Formula & Space group & System & Method & Remark & Result & expt. \\
\hline
NaLiZnS2 & P3m1 & - & hybrid DFT (HSE06) & - & calculated Eg (direct) 3.036 eV; hole effective mass (harmonic mean over directions) 0.755 m0 & NaLiZnS2 (alloy, P-3m1): band gap = 3.41 eV (UV-Vis transmission) \\
K3SF & No. 221 & - & PET-OMat-S (machine-learned potential) & - & compression modulus 23 GPa & - \\
HfPdBi & No. 189 & - & DFT-LDA & doubtful: it includes the strain energy of another functional's geometry & formation energy -0.24 eV atom⁻¹ & - \\
KGaSiS4 & No. 82 & - & DFT (r2SCAN) & - & volume per atom 24.9 Å³ per atom & - \\
Ba2Au4InSi3 & No. 115 & - & AM05 & - & volume per atom 22.0 Å³ per atom & - \\
Cu2GeTe3 & No. 8 & ordered, space group Cm & MS1 & doubtful: it includes the strain energy of another functional's geometry & formation energy -0.05 eV atom⁻¹ & Cu2GeTe3 (phase not stated): formation enthalpy = -92 kJ/mol (298 K, EMF) \\
Mg2TiHg & No. 123 & - & SG4 & - & volume per atom 18.9 Å³ per atom & - \\
θ-TaN & P-6m2 & +2.25% shear strain between [1-100] and [11-20] & rev-vdW-DF2 & - & DOS near EF (about ±0.2 eV) 0.026 states/eV per atom; energy difference ΔE with respect to the unstrained lattice 3.891 meV per atom; shearing stress (τ) 5.223 GPa & - \\
Bi2Si3O9 & No. 176 & (10-10) in-plane biaxial strain of +1.5% & B3PW91 & - & calculated VBM–CBM gap 5.43 eV & - \\
L21 MnCo2Ge & - & (001) biaxial strain, ε∥ = +3%, ε⊥ = 0 & DFT-LDA & - & DOS near EF (about ±0.2 eV) 0.353 states/eV per atom; average Fermi velocity 4.655 10⁵ m/s; spin polarization P close to the Fermi level 84.40 %; maximum local spin moment 2.985 Bohr magnetons; magnetocrystalline anisotropy energy (positive for an easy axis) -0.014 meV per atom; magnetocrystalline anisotropy energy per unit volume (positive values favor an easy axis) -0.188 MJ/m³ & unstrained MnCo2Ge (L21, Fm-3m): ordered moment = 3.6 μB (for Mn) \\
Ga2SiSe & Pmm2 & - & vdW-DF-cx & - & volume per atom 23.8 Å³ per atom & - \\
Sr2SnS3 & No. 15 & - & MACE-MPA-0 (machine-learned potential) & - & volume per atom 27.4 Å³ per atom & - \\
filled skutterudite CaRu4Sb12 & - & - & DFT (PBEsol) & without LO-TO splitting & highest-frequency Γ mode without LO–TO splitting 227 1/cm & - \\
BaSc4O7 & No. 59 & - & SG4 & - & median optical transition energy E_med 7.710 eV & - \\
LaAg3O4 & Pm-3n & - & hybrid DFT (HSE06) & - & min. optical phonon freq. at Γ (imag. as negative) -88.46 1/cm & - \\
C6H8N8O8 & No. 12 & at p = 6 GPa & rVV10 & doubtful: the cell isn't fully relaxed & volume per atom 8.1 Å³ per atom & C6H8N8O8 (C2/m) at ambient pressure: volume = 9.69 Å³/atom (294 K, diffraction) \\
Cr2P2O7 & No. 12 & - & DFT (PBEsol) & - & magnetic moment 0.73 μB/atom & - \\
Sn6SiO8 & No. 216 & - & hybrid DFT (HSE06) & - & calculated VBM–CBM gap 2.25 eV & - \\
chalcopyrite CuGaS2 & - & under uniaxial strain of -0.75% in the [100] direction & hybrid DFT (HSE06) & - & volume per atom 18.9 Å³ per atom & unstrained CuGaS2 (I-42d): volume = 18.72 Å³/atom (diffraction) \\
NbZrInAl & No. 99 & - & DFT-LDA & - & DOS near EF (about ±0.2 eV) 0.532 states/eV per atom & - \\
Li3Ge & No. 225 & - & DFT (PBEsol) & - & volume per atom 14.6 Å³ per atom & - \\
Fe3Co2PtNi2 & Fmmm & - & DFT (PBEsol) & - & magnetic moment 1.61 μB/atom & - \\
PbSiO3 & No. 13 & - & SCAN+rVV10 & - & volume per atom 14.6 Å³ per atom & volume = 14.93 Å³/atom (diffraction) \\
V4ZnSnC2 & No. 187 & - & PET-OMat-S (machine-learned potential) & - & volume per atom 12.8 Å³ per atom & - \\